With MS-PBEl, we obtain for InZr3 [Pm-3n, #223] a volume of 22 Å³ per atom. When InZr3 (Pm-3m) is measured, the volume is 22.18 Å³/atom (diffraction). With HSE06, we obtain for BaCa3Pd [I4mm] a volume of 41 Å³ per atom. Calculations on Cu2Ga2Al [P-3m1] with RPA@r2SCAN yield an energy of formation of -0.1 eV per atom. Calculations on BaAs2B2O7 [R32] with r2SCAN yield a mean electronic relative permittivity of 3.413, a long-wavelength refractive index (mean over directions) of 1.848 and a birefringence (extraordinary less ordinary index) of -0.124. With r2SCAN, we obtain for TlIrBe4 [F-43m, #216] a density of 10.77 g/cm³, a mean distance to the nearest neighbour of 2.385 Å, a lattice constant a of 6.437 Å and a mean distance from the Tl site to its 16 nearest neighbours of 2.701 Å. Calculations on Mg2CdZn2Te5 [R3m] with HSE06 yield a calculated smallest direct gap of 2.091 eV. Calculations on Ag2GeS3 [Cc] (+1% biaxial strain in the (010) plane, other dimensions held) with HSE06 yield a calculated band gap of 1.5 eV. In experiments on unstrained Ag2GeS3 (Cmc21), the band gap is 1.98 eV (optical absorption edge). With B1WC, we obtain for Sn3AsO4F3 [R3, #146] a calculated smallest direct gap of 4.718 eV.